{"formula": "trigonal Te", "sg": "P3221", "case": "+1.2% uniaxial strain along [0001]", "xc": "SevenNet-l3i5+D3(BJ) (machine-learned potential)", "remark": "doubtful: it relaxed to a cell whose proportions differ from the given one's by over 8%", "volume [Å³/atom]": 31.1, "observed": "unstrained Te (P3121): volume = 34.00 Å³/atom (diffraction)"}
{"formula": "PbS₆SrZr₂", "sg": "Pmm2, No. 25", "xc": "PBEsol", "volume [Å³/atom]": 24.9}
{"formula": "FeMnPt", "sg": "Fmm2, No. 42", "case": "uniaxial strain ∥ [001]: -1.5%", "xc": "PBE", "remark": "doubtful: the cell may not be fully relaxed", "volume [Å³/atom]": 13.0}
{"formula": "SeTeZr", "sg": "P3m1, No. 156", "xc": "rev-vdW-DF2", "volume [Å³/atom]": 27.6}